formula  space group  system  method  remark  result  lab value
ordered Na0.5Li0.5Ta0.5Nb0.5O3  R3  -  revPBE  -  theoretical lowest direct bandgap 3.182 eV  -
B1 InN  -  -  GFN1-xTB (tight binding)  -  average volume per atom 14.4 A^3/atom  InN (P63mc): volume 15.39 Å³/atom (diffraction)
Ta3Ru5B2  P4/mbm  -1.2% uniaxial strain along [110]  DFT (PBE)  doubtful: the k-mesh, or the interpolation on it, may be too coarse  average volume per atom 13.3 A^3/atom  -
GaInAsSb  C2/m  -  DFT (LDA)  -  average volume per atom 22.1 A^3/atom  -
TaHf2ScO8  I-4  -  DFT (PBE)  doubtful  harmonic mean of the directional hole effective masses 1.694 m₀  -
Y3LaO6  R3  +2.4% biaxial strain in the (0001) plane  DFT (PBEsol)  -  theoretical lowest direct bandgap 4.005 eV  -
beta-V2Mn2O7  -  +2.4% uniaxial strain along [010]  MACE-MPA-0 (machine-learned potential)  -  strain energy per atom 2.032 meV per atom; σ_uniaxial (tensile > 0) 1.908 GPa  -
GaIn3O6  R3  -  PET-MAD-S 1.6 (machine-learned potential)  -  average volume per atom 11.9 A^3/atom  -
ordered Ge2.5Si0.5N4  F-43m  +1% uniaxial strain along [001]  DFT (PBE)  -  calculated density 5.982 g/cc; mean nearest-neighbour distance 1.901 Å; shortest Si–neighbor distance in the first coordination shell 1.831 Å; maximum first-shell bond length around silicon 1.831 Å; average transverse strain -0.283 %  -
WO3  P-421m  +2.4% biaxial strain in the (001) plane  HSE06@PBE  -  theoretical lowest direct bandgap 3.327 eV  unstrained WO3 (P21/c): smallest direct gap 3.5 eV (direct optical gap, photoelectrochemical)
TlHF2  P4/mmm  -  DFT (PBEsol)  -  average DOS within approximately ±0.2 eV of the Fermi level 0.093 states/eV per atom  -
ordered Sn0.75Ge0.25O2  I-42m  -  r²SCAN+rVV10  -  theoretical VBM–CBM gap 1.30 eV  -
In4Au  Ccce  -  DFT (PBE)  -  average DOS within approximately ±0.2 eV of the Fermi level 0.403 states/eV per atom  -
ordered Ta0.5Nb0.5N  P3m1  -  PET-OMAD-S (machine-learned potential)  -  bulk modulus B0 251 GPa  -
TiTaB2  R-3m  -  DFT (r2SCAN)  doubtful: it includes the strain energy of another functional's geometry  E_form -0.58 eV atom⁻¹  -
α-cristobalite SiO2  -  -1.5% biaxial strain in the (001) plane  DFT (PBEsol)  -  perpendicular strain ε⊥ along the (001) normal -0.540 %  -
MoZrS4  P2/m  -  rev-vdW-DF2  -  average DOS within approximately ±0.2 eV of the Fermi level 0.615 states/eV per atom  -
Co2PtSi6  P-3m1  -  PET-OMat-S (machine-learned potential)  -  elastic tensor component C44 53.27 GPa; ν_VRH 0.345; longitudinal wave velocity of the polycrystalline aggregate 5.781 km/s; transverse wave speed cT in a polycrystalline solid 2.810 km/s; Debye temperature from elastic constants 390.8 K  -
ordered In0.5Ga0.5S  R3m  -  PBE+D3(BJ)  -  me* 0.16 m₀  -
AgIn2  R3m  -  DFT (PBE)  -  calculated density 7.943 g/cc; mean nearest-neighbour distance 2.960 Å; cell parameter a 3.415 Å; c lattice constant 20.95 Å; average Ag-site bond length (6 nearest neighbors) 2.961 Å  -
Sc2PCl3  P4/mmm  -  PET-MAD-S 1.6 (machine-learned potential)  -  bulk modulus B0 67 GPa  -
Li3BiS3  R3c  at 20 GPa  DFT (PBE)  -  theoretical VBM–CBM gap 1.75 eV  -
WCa2TeO8  I-4  -1% biaxial strain in the (100) plane  DFT (r2SCAN)  -  me* 1.19 m₀  -
ordered Hf0.5Zr0.5Mo2N3  C2/m  -  PW91  -  E_form -0.90 eV atom⁻¹  -